We ran PBEsol on CsCl-type CoSi (on the lattice of CoAl) and found that its mean nearest-neighbor separation is 2.445 Å and its mean bond length between the Si site and its 8 nearest neighbours is 2.445 Å.

When GeSi3O8 (Cmmm) (+3% biaxial strain in the (001) plane, other dimensions held) is calculated with PBEsol, the mean nearest-neighbor separation is 1.791 Å, the minimum first-shell distance around Si is 1.774 Å and the longest Si–X distance (X = first-shell neighbor) is 1.927 Å.

When HgTe (F-43m) is calculated with r2SCAN, the V/N is 35.6 Å³/atom. In experiments on it, the volume is 34.01 Å³/atom (diffraction).

When Cd2SSe (P4/mmm) is calculated with PBEsol, the V/N is 21.1 Å³/atom.